Computed values

Within PBE+D3(BJ), trigonal VSnTe$_4$ [P$\bar{3}$m1] is found to have a net moment of 0.25 μB per atom. Within PET-OMat-S (machine-learned potential), rhombohedral Pt$_4$Au$_3$ [R3m] is found to have a volume of 16.5 Å³ per atom. cubic GaN (+2.4% uniaxial strain along [001], other dimensions held) was studied in GFN1-xTB (tight binding) (remark: without LO-TO splitting), where its top optical phonon equals 396 cm⁻¹. Experiment gives unstrained GaN (F-43m) a highest zone-centre phonon of 552 cm⁻¹. Within LDA, tetragonal Cd$_6$ZnS$_7$ [I$\bar{4}$m2] (-3% biaxial strain in the (110) plane, other dimensions held) (remark: doubtful) is found to have an energy relative to the unstrained cell of 22.13 meV/atom. B2 TiRu was studied in r²SCAN, where its volume equals 14.5 Å³ per atom. In the lab, it shows a volume of 14.47 Å³/atom (diffraction). Within PBEsol, rhombohedral SnSiGe$_2$ [R3m] (-1% biaxial strain in the (0001) plane) is found to have a density of states within about 0.2 eV of the Fermi level of 0.079 states/eV per atom, an energy relative to the unstrained cell of 2.471 meV/atom and a mean in-plane stress, positive in tension of -1.472 GPa. Within SevenNet-l3i5 (machine-learned potential), tetragonal RbLaHf$_2$S$_6$ [P4/mmm] is found to have an elastic constant C44 of 23.81 GPa, a Poisson's ratio (Hill average) of 0.309, a longitudinal speed of sound in a polycrystal of 4.896 km/s, a transverse speed of sound in a polycrystal of 2.576 km/s and an elastic Debye temperature of 295.5 K. RuCuAl4 [P21/m] (+3% uniaxial strain along [001]) was studied in PET-MAD-S 1.6 (machine-learned potential), where its volume equals 16.3 Å³ per atom. trigonal GePtS$_2$Se$_2$ [P3m1] (-1.5% biaxial strain in the (0001) plane) was studied in PBE+D3(BJ) (remark: doubtful: the average over energy may be far from the value at the Fermi level itself, and can even change the other way), where its density of states within about 0.4 eV of the Fermi level equals 0.178 states/eV per atom. Within CHGNet 0.3.0 (machine-learned potential), stannite Cu$_2$CdSnSe$_4$ [I$\bar{4}$2m] (+3% biaxial strain in the (001) plane, other dimensions held) is found to have an energy relative to the unstrained cell of 12.72 meV/atom and a mean in-plane stress, positive in tension of 2.530 GPa. orthorhombic FePtPdNi [Pmmm] was studied in PBE, where its density of states within about 0.2 eV of the Fermi level equals 0.841 states/eV per atom, its mean Fermi velocity equals 3.271 10⁵ m/s, its spin polarisation near the Fermi level equals -54.91 % and its largest spin moment on one atom equals 3.150 μB. Within AM05, CaCd4La [F-43m] (remark: doubtful: it includes the strain energy of another functional's geometry) is found to have an energy of formation of -0.35 eV per atom. Within r²SCAN, cubic SrI$_2$ [Fm$\bar{3}$m] is found to have a calculated smallest direct gap of 3.587 eV. tetragonal Pb$_2$SSe [P4/mmm] was studied in AM05, where its energy relative to the Pmm2 structure equals 0.00 meV/atom. Within SevenNet-l3i5+D3(BJ) (machine-learned potential), tetragonal ZnAu2GeS4 [I-42m] is found to have a volume of 21.4 Å³ per atom. Within HSE06@PBE, orthorhombic Bi$_2$WO$_6$ [Aea2] (-1.6% uniaxial strain along [001]) is found to have a calculated smallest direct gap of 3.243 eV. Within HSE06, CaPb2Zr3O9 [P4mm] is found to have a calculated smallest direct gap of 4.555 eV. Within r²SCAN, Ga2NSb [P-4m2] (remark: doubtful) is found to have a density of states within about 0.2 eV of the Fermi level of 0.326 states/eV per atom. Within optB88-vdW, MoReS2Te2 [P3m1] (-4.5% biaxial strain in the (0001) plane) is found to have a density of states within about 0.2 eV of the Fermi level of 0.320 states/eV per atom. orthorhombic Cs$_2$Tl$_2$Br$_3$Cl$_3$ [Fmm2] (+1.6% uniaxial strain along [010]) was studied in r2SCAN0, where its calculated band gap equals 2.23 eV. Within PBE, cubic Sr$_2$TiSnO$_6$ [Fm$\bar{3}$m] is found to have a Poisson's ratio (Hill average) of 0.252, a longitudinal speed of sound in a polycrystal of 7.074 km/s, a transverse speed of sound in a polycrystal of 4.074 km/s and an elastic Debye temperature of 571.9 K. Within HSE06, TiSi7C8 [P3m1] is found to have a calculated smallest direct gap of 2.333 eV. Within GW (G0W0 from PBE), tetragonal InGaN$_2$ [P$\bar{4}$m2] (+1% biaxial strain in the (001) plane) is found to have a calculated band gap of 0.89 eV. Measurements on In0.5Ga0.5N (alloy, wurtzite, P63mc) find a band gap of 1.75 eV (film, 295 K, optical absorption). rocksalt NiO (-1.6% biaxial strain in the (110) plane) was studied in PBE (remark: not the ground state), where its net moment equals 0.87 μB per atom. Within r²SCAN, orthorhombic Cu$_2$SiP$_2$ [Pmmm] (at 10 GPa) is found to have a density of states within about 0.2 eV of the Fermi level of 0.339 states/eV per atom. Within PBE, orthorhombic SnSi$_3$ [Fmm2] is found to have a shear modulus (Hill average) of 36.20 GPa and a Young's modulus (Hill average) of 91.43 GPa. rhombohedral NbV$_2$MoO$_6$ [R3] was studied in SCAN (remark: doubtful: it includes the strain energy of another functional's geometry), where its energy of formation equals -2.45 eV per atom. hexagonal BaReO$_3$ [P6$_3$/mmc] was studied in rev-vdW-DF2+U, where its density of states at the Fermi level equals 0.157 states/eV per atom. YbTiWO6 [P4mm] was studied in SevenNet-l3i5 (machine-learned potential), where its volume equals 13.1 Å³ per atom. Within PBEsol, Pt3NiGeSi3 [Pm] is found to have a density of states within about 0.2 eV of the Fermi level of 0.262 states/eV per atom. monoclinic Ga$_3$NPAs [Cm] (-0.5% biaxial strain in the (001) plane) was studied in PBEsol, where its volume equals 17.4 Å³ per atom. TiO$_2$-II [Pbcn] (-0.5% uniaxial strain along [001]) was studied in PET-MAD-S 1.6 (machine-learned potential), where its volume equals 10.2 Å³ per atom. When unstrained TiO2 (P42/mnm) is measured, the volume is 10.39 Å³/atom (diffraction).